DFT results

As measured, GaTe0.5Se0.5 (alloy, monoclinic, C2/m) has a band gap of 1.8 eV (nanostructure, photoluminescence). At the HSEsol level, Ga2TeSe [#156] shows a computed smallest direct gap of 0.879 eV.